Computed values

[r²SCAN+D3(BJ)-ATM] wurtzite AlAs [P6_3mc, hexagonal]: elastic stiffness c44 = 35.73 GPa
[DFT-PBE] Zr4CuHg [P4/mmm, tetragonal], point defect Vac_{Cu}^0, 24-atom cell: N(E) within ~0.4 eV of EF = 0.864 states/eV per atom
[mBJ] Cd2TiSnO6 [R3]: calculated band gap = 3.9 eV
[DFT-PBE] B1 ScN, vanadium-on-Sc substitution, 1 in 16 (remark: doubtful): N(E) within ~0.4 eV of EF = 0.151 states/eV per atom, spin polarisation near the Fermi level = 51.14 %
[DFT-PBEsol] BeSiP2 [R3m, rhombohedral]: cell parameter a = 3.605 Å, unit-cell parameter c = 17.55 Å, mass per unit volume = 2.499 g/cm3, nearest-neighbor distance averaged over all atoms = 2.164 Å, minimum interatomic distance = 2.135 Å
[DFT (LDA)] Al5GaN6 [P31m]: cell parameter a = 5.371 Å, unit-cell parameter c = 4.993 Å
[DFT (LDA)] InAl2AsSb2(11-20) surface [P3m1, trigonal], 4.4 Å film: conduction band minimum below the vacuum level = 3.7 eV
[DFT-r2SCAN] Ni3In2S2 [R-3m], neutral N interstitial, 28-atom cell: N(E) within ~0.4 eV of EF = 0.404 states/eV per atom
[optB88-vdW] Y2O3(001) surface [P-42_1c, tetragonal], 11.7 Å film: conduction band minimum below the vacuum level = 1.4 eV [experiment: Y2O3 (Ia-3): electron affinity 1.84 eV]
[PBE+D3] HT-clinoenstatite MgSiO3(001) surface, 4.9 Å film (remark: doubtful: it includes the strain energy of another functional's geometry): surface energy per unit area = 1.4 J m-2
[rSCAN] Ga2AlP2As [P3m1, trigonal]: calculated minimum direct band gap = 1.967 eV
[DFT-PBE] CaGa2P2 [P6_3/mmc, hexagonal], point defect Vac_{Ca}^0, 30-atom cell: average nearest-neighbor outward relaxation at the defect site = 0.038 Å, greatest distance moved by any host atom = 0.061 Å
[DFT-PBEsol] TiNbCu4 [Amm2, orthorhombic]: cell parameter a = 4.355 Å, b lattice parameter = 8.091 Å, unit-cell parameter c = 4.526 Å, mass per unit volume = 8.224 g/cm3, nearest-neighbor distance averaged over all atoms = 2.567 Å, minimum interatomic distance = 2.550 Å
[DFT-PBEsol] orthorhombic tridymite (SiO2) [C222_1, orthorhombic], (110) surface plane, 13.1 Å film: valence band maximum below the vacuum level = 6.5 eV [experiment: SiO2 (amorphous): ionisation energy 9.4 eV]
[revPBE+D3(BJ)] inverse perovskite Ba3PbO: average volume per atom = 34 Å^3/atom [experiment: volume 32.54 Å³/atom (diffraction)]
[DFT-PBE] Pb2CGe(11-20) surface [R3m, rhombohedral], 6.2 Å film: surface energy per unit area = -0.3 J m-2
[DFT-r2SCAN] Laves phase RbBi2 (remark: doubtful): N(E) within ~0.4 eV of EF = 0.552 states/eV per atom
[DFT-PBE] Y5Ru2 [C2/c], (001) surface, 10.7 Å film: work function = 2.6 eV
[DFT-r2SCAN] Nb2AsP [Cc, monoclinic], point defect Li_{i}^0, 32-atom cell: greatest distance moved by any host atom = 0.159 Å
[DFT-PBEsol] MgSe2O5 [Pbcn, orthorhombic], point defect In_{Se}, 1 in 8: cell parameter a = 7.211 Å, b lattice parameter = 10.49 Å, unit-cell parameter c = 5.881 Å, mean dopant-site bond length (CN = 3) = 2.052 Å, volumetric strain based on volume per atom = 4.146 %
[DFT-r2SCAN] CsCd4As3 [R-3m, rhombohedral], point defect Vac_{As}^0 (4-fold site), 32-atom cell, from the pure elements: E_form = 1.7 eV
[DFT-PBEsol] corundum-type Ti2O3 [R-3c, rhombohedral] (remark: doubtful): N(E) within ~0.2 eV of EF = 0.406 states/eV per atom
[PW91] MgZnO2 [Cmmm, orthorhombic]: average volume per atom = 13 Å^3/atom
[DFT-PBEsol] TaNbP2 [Pmm2], (010) surface, 8.3 Å film: N(E) within ~0.2 eV of EF = 0.626 states/eV per atom
[DFT-PBE] Al(001) surface, 8.1 Å film: nearest-neighbor distance averaged over all atoms = 2.857 Å, slab thickness between the outermost nuclei = 6.271 Å, minimum interatomic distance = 2.857 Å
[DFT-PBEsol] C15 HfZn2 [Fd-3m, cubic], vanadium-on-Hf substitution, 1 in 8 (remark: doubtful): N(E) within ~0.4 eV of EF = 0.741 states/eV per atom, spin polarisation near the Fermi level = -12.18 %, total spin moment per cell = 3.939 μB, largest local magnetic moment (spin contribution) = 2.279 μB
[PBE+D3(BJ)] MgCd2ZnTe4 [Amm2, orthorhombic]: calculated band gap = 0.9 eV
[HSE06@PBE] BNbO4(110) surface [I4_1/amd, tetragonal], 4.4 Å film: conduction band minimum below the vacuum level = 4.6 eV
[MACE-MPA-0 (machine-learned potential)] Fe2CoAl [P4/mmm, tetragonal] (remark: doubtful: it relaxed to a cell whose proportions differ from the given one's by over 8%): average volume per atom = 12 Å^3/atom
[DFT-PBEsol] Ti2NiSn [Ama2], (100) surface, 9.1 Å film: total DOS at the Fermi energy = 1.081 states/eV per atom
[DFT-r2SCAN] Ge3C [P2/m, monoclinic]: cell parameter a = 6.009 Å, b lattice parameter = 3.615 Å, unit-cell parameter c = 6.459 Å
[PET-OMAD-S (machine-learned potential)] Sb4As3Br3 [C2/m, monoclinic], 2D sheet, 1 layer (remark: doubtful: it includes the strain energy of another functional's geometry): formation energy from the elements = -0.2 eV/atom